Computed values

compound	space group	system	theory	average volume per atom [A^3/atom]	lab value
CsCaClBr₂	No. 63	-	DFT-LDA	31	-
cubic perovskite TiLaO₃	-	-	PET-OMat-S (machine-learned potential)	12	volume = 12.05 Å³/atom (diffraction)
V2Sn	I4/mmm	-	GGA-PBEsol	15	-
In₃Al₂BP₆	No. 156	P = 3 GPa	MACE-MPA-0 (machine-learned potential)	21	-